Computed values

## CaLuIr3Si (R-3m)
r2SCAN results
atomic volume: 17 Å³/atom

## Rb3Mn2Cl7 (I4/mmm)
r2SCAN+U results
atomic volume: 28 Å³/atom
lab value: volume 27.78 Å³/atom (diffraction)

## NaLiReAl (P4/nmm), non-spin-polarized
r2SCAN results
atomic volume: 19 Å³/atom

## NaAcS2 (I41/amd)
r2SCAN+rVV10 results
atomic volume: 27 Å³/atom

## Na2AuGe (P63/mmc)
r2SCAN results
atomic volume: 22 Å³/atom

## IrF5 (Cmc21)
r2SCAN results
atomic volume: 16 Å³/atom

## BaMn2O4 (P21/m)
r2SCAN+U+rVV10 results
atomic volume: 14 Å³/atom

## ZnTe (Cmcm)
r2SCAN+rVV10 results
atomic volume: 24 Å³/atom
lab value: ZnTe (F-43m): volume 28.22 Å³/atom (diffraction)